First-principles data

Q: What does PBEsol give for InTe (P63/mmc)?
A: The bulk modulus is 32 GPa.
When InTe (I4/mcm) is measured, the bulk modulus is 28.7 GPa (high-pressure diffraction).

Q: What does rSCAN give for Mg3Zn2Cd3Se8 (Pm)?
A: The electron effective mass is 0.14 m_e.